Simulation summary

Calculations on orthorhombic SnAgCoSb [Pmn2<sub>1</sub>] with PBE yield a magnetization M of 0.16 Bohr magnetons per atom.
With rev-vdW-DF2, we obtain for hexagonal CrWP<sub>2</sub>Cl<sub>2</sub> [P-6m2] (at 0.5 GPa) a N(E) within ~0.2 eV of E<sub>F</sub> of 0.828 states/eV per atom.
With PBEsol, we obtain for monoclinic InCu<sub>2</sub>ScO<sub>4</sub> [C2/m] (-2.25% (001) biaxial strain, out-of-plane dimension fixed) an avg. in-plane stress (+ = tension) of -9.405 GPa.
With rev-vdW-DF2, we obtain for monoclinic ordered SnTe<sub>1.5</sub>S<sub>0.5</sub> [Cm] (under biaxial strain of +3% in the (010) plane) a computed energy gap of 0.00 eV.
Calculations on chalcopyrite silver aluminium telluride (-1.5% [100] uniaxial strain) with PET-OMAD-S (machine-learned potential) yield an E<sub>strain</sub> of 0.619 meV per atom and a uniaxial stress σ (positive in tension) of -0.447 GPa.
With PBE, we obtain for cubic Cd<sub>3</sub>SiO [Pm-3m] a ΔH<sub>f</sub> of 0.08 eV per atom.
Calculations on cubic FeV<sub>2</sub>Si [Fm-3m] with PET-OMat-S (machine-learned potential) (remark: not the ground state) yield an elastic stiffness constant C<sub>11</sub> of 139.1 GPa, an elastic stiffness constant C<sub>12</sub> of 230.7 GPa and an elastic stiffness constant C<sub>44</sub> of 75.81 GPa.
Calculations on orthorhombic sodium metasilicate [Cmc2<sub>1</sub>] (+2.4% (010) biaxial strain, out-of-plane dimension fixed) with GLLB-SC yield an average electron effective mass of 0.55 m_e.
Calculations on rhombohedral ZnMg<sub>5</sub>S<sub>6</sub> [R3] with SevenNet-l3i5 (machine-learned potential) yield a volume per atom of 22.7 Å^3/atom.
Calculations on CdNaO2 [P4/mmm] with PBEsol yield a volume per atom of 12.1 Å^3/atom.
With CHGNet 0.3.0+D3(BJ) (machine-learned potential), we obtain for monoclinic chromium difluoride [P2<sub>1</sub>/c] (under biaxial strain of +2.4% in the (100) plane) (remark: without LO-TO splitting) a highest-frequency Γ mode without LO–TO splitting of 402 cm-1.
With PBE+U, we obtain for orthorhombic terbium chromite [Pnma] a lattice constant a of 5.610 angstrom, a b-axis lattice constant of 7.667 angstrom and a lattice constant c of 5.322 angstrom. Experiment gives it a = 5.523, b = 7.584, c = 5.298 Å (powder, 295 K, X-ray Rietveld, on the paper's own axes).
With PBEsol+D3, we obtain for rhombohedral caesium germanium iodide (remark: doubtful: this method may have relaxed the cell to another structure than the given one) a computed energy gap of 0.23 eV. Experimentally, it has a band gap of 1.6 eV.
With PBEsol, we obtain for cubic Laves phase Pd<sub>2</sub>Ca a N(E) within ~0.2 eV of E<sub>F</sub> of 0.573 states/eV per atom.
Calculations on monoclinic silver aluminum diselenide [Pm] with PET-MAD-S 1.6 (machine-learned potential) yield a volume per atom of 22.7 Å^3/atom. Measurements on AgAlSe2 (I-42d) find a volume of 23.83 Å³/atom (diffraction).
With PBE, we obtain for NiAs-type CrTe [P63/mmc] a magnetization M of 1.95 Bohr magnetons per atom. In the lab, CrTe (P63/mmc) shows a saturation moment per atom of 1.2 μB (hexagonal pyrrhotite structure, 0 K).
With HSE06@PBE, we obtain for rhombohedral SnZrPb<sub>2</sub>O<sub>6</sub> [R3m] a computed energy gap of 4.40 eV.
Calculations on trigonal ordered Cd<sub>0.5</sub>Hg<sub>0.5</sub>S<sub>0.5</sub>Se<sub>0.5</sub> [P3m1] (under biaxial strain of -2% in the (0001) plane) with PBEsol yield an ε<sub>⊥</sub> (normal to the (0001) plane) of 1.831 %.
Calculations on orthorhombic ordered PbZr<sub>0.5</sub>Ti<sub>0.5</sub>O<sub>3</sub> [Amm2] with PBEsol (remark: without LO-TO splitting) yield a highest-frequency Γ mode without LO–TO splitting of 786 cm-1.
With SevenNet-0 (machine-learned potential), we obtain for GeSi2N4 [Imma] (remark: without LO-TO splitting) a highest-frequency Γ mode without LO–TO splitting of 896 cm-1.
Calculations on rock-salt cesium bromide (under biaxial strain of -3% in the (001) plane) with PBEsol+D3(BJ) (remark: without LO-TO splitting) yield a highest-frequency Γ mode without LO–TO splitting of 109 cm-1. Experimentally, unstrained CsBr (Pm-3m) has a highest zone-centre phonon of 76.39 cm⁻¹ (measured phonon dispersion).
With PBEsol, we obtain for orthorhombic ZrHf<sub>2</sub>GeO<sub>8</sub> [Amm2] a volume per atom of 10.7 Å^3/atom.
With PBE, we obtain for trigonal NbTaCN [P3m1] (under biaxial strain of -1.2% in the (0001) plane) a volume per atom of 13.5 Å^3/atom.
With r2SCAN, we obtain for orthorhombic ordered Ta<sub>0.25</sub>Nb<sub>0.75</sub>P [Pmm2] (under biaxial strain of +2.4% in the (010) plane) an E<sub>strain</sub> of 17.85 meV per atom and an avg. in-plane stress (+ = tension) of 7.484 GPa.
Calculations on orthorhombic TiCrCN [Pmmm] with PBE yield a volume per atom of 9.4 Å^3/atom.
With GFN1-xTB (tight binding), we obtain for a free-standing 2D crystal of germanium carbide (uniaxial strain ε<sub>xx</sub> = +1.6%, x ∥ shortest lattice vector) a lowest zone-center optical phonon frequency (negative if imaginary) of 230.6 cm-1.
With GFN1-xTB (tight binding), we obtain for Si2CGe [P3m1] (+2% biaxial strain in the (10-10) plane, other dimensions held) a N(E) within ~0.2 eV of E<sub>F</sub> of 0.057 states/eV per atom, an E<sub>strain</sub> of 11.19 meV per atom and an avg. in-plane stress (+ = tension) of 5.107 GPa.
With r2SCAN, we obtain for Pb4SSeTe2 [Pm] a volume per atom of 33.5 Å^3/atom.
Calculations on wurtzite GaN [P63mc] with LDA yield a Hill shear modulus of 111.5 GPa, an E<sub>VRH</sub> of 281.7 GPa, an elastic stiffness constant C<sub>11</sub> of 360.3 GPa, an elastic stiffness constant C<sub>12</sub> of 135.3 GPa and an elastic stiffness constant C<sub>13</sub> of 98.53 GPa. Measurements on it find a shear modulus of 118 GPa, a Young's modulus of 323 GPa (single crystal, 298 K), a C11 of 390 GPa (wurtzite), a C12 of 145 GPa (single crystal, 300 K) and a C13 of 106 GPa (wurtzite, single crystal, bulk).
Calculations on PbSnO2 [P4mm] (+3.6% biaxial strain in the (001) plane, other dimensions held) with HSE06@PBE yield a computed E<sub>g</sub> (direct) of 2.634 eV.
With RPBE, we obtain for orthorhombic ordered Al<sub>0.75</sub>Ga<sub>0.25</sub>P<sub>0.5</sub>As<sub>0.5</sub> [Fmm2] a computed energy gap of 1.44 eV.
With MACE-MPA-0 (machine-learned potential), we obtain for tetragonal BiScBa<sub>2</sub>O<sub>6</sub> [P4/mmm] a ΔH<sub>f</sub> of -2.51 eV per atom.